Compound	Symmetry	Case	measured	Theory	Remark	Result
beta-lithium antimonide	-	constrained to the Li3Bi lattice	-	PBE	-	softest optical mode frequency at q = 0 (negative if unstable) 137.9 cm-1
SrRuO3	I4/mcm	+2.4% uniaxial strain along [100]	unstrained SrRuO3 (Pnma): volume 12.08 Å³/atom (diffraction)	SevenNet-0 (machine-learned potential)	-	atomic volume 12.6 Å^3/atom
Nb3Ta3C2N	P3	-	-	LDA	doubtful: it includes the strain energy of another functional's geometry	formation energy per atom -0.86 eV/atom
SnCu3	P63/mmc	+1.5% uniaxial deformation along [1-100]	unstrained SnCu3 (Cmcm): volume 14.29 Å³/atom (293 K, diffraction)	PBEsol	-	atomic volume 13.9 Å^3/atom
Nb3TaAsP3	Cm	(001) biaxial strain, ε = +3%	-	PBEsol	-	lattice constant a 12.21 Å; lattice constant b 3.453 Å; c-axis lattice parameter 6.545 Å; crystallographic density D_x 7.894 g/cm³; mean distance to the closest neighbouring atom 2.543 Å; shortest Ta nearest-neighbour distance 2.541 Å
AgSbTi2O6	R3	-	-	LDA+U	doubtful: it relaxed to a cell whose proportions differ from the given one's by over 8%	hole conductivity effective mass (directional harmonic mean) 2.629 m_0
orthorhombic ditungsten carbide	-	-	-	r²SCAN	-	near-Fermi-level density of states (DOS, window half-width ≈ 0.4 eV) 0.460 states/eV per atom; total-energy difference E − E_P-31m -15.92 meV/atom
GeBi2Te4	-	freestanding sheet	-	r²SCAN	doubtful: it includes the strain energy of another functional's geometry	formation energy per atom -0.15 eV/atom